| Compound | Space group | Theory | Average volume per atom [Å³/atom] | lab value |
|---|---|---|---|---|
| zabuyelite (lithium carbonate) | C2/c, no. 15 | RPBE | 10.8 | volume = 9.88 Å³/atom (diffraction) |
| L21 Ni2NbSn | - | optB86b-vdW | 14.6 | volume = 14.74 Å³/atom (diffraction) |
| L12 Mn3Ir | Pm-3m, no. 221 | PBE0 | 14.9 | - |
| B1 strontium telluride | - | BLYP | 39.9 | - |
| Cu | Fm-3m | B3LYP | 12.6 | volume = 11.60 Å³/atom (diffraction) |
| orthorhombic CsCeCdSe3 | Cmcm, no. 63 | r2SCAN meta-GGA | 34.1 | volume = 32.91 Å³/atom (153 K, diffraction) |
| orthorhombic NiSO4 (nickel sulfate) | Cmcm, no. 63 | optB86b-vdW | 10.6 | volume = 10.68 Å³/atom (diffraction) |
| orthorhombic YNiAl2 | Cmcm, no. 63 | LAK | 18.1 | - |
| CaTa4O11 | P6322 | HSE06+D3 | 12.6 | volume = 12.84 Å³/atom (diffraction) |
| Cr3Si-type trimolybdenum silicide | - | MS2 | 14.5 | volume = 14.61 Å³/atom (diffraction) |
| orthorhombic GdPd | Cmcm, no. 63 | B3LYP | 24.0 | volume = 22.41 Å³/atom (diffraction) |
| 1T-titanium disulfide | P-3m1, no. 164 | HSE06 hybrid DFT | 21.8 | volume = 18.96 Å³/atom (diffraction) |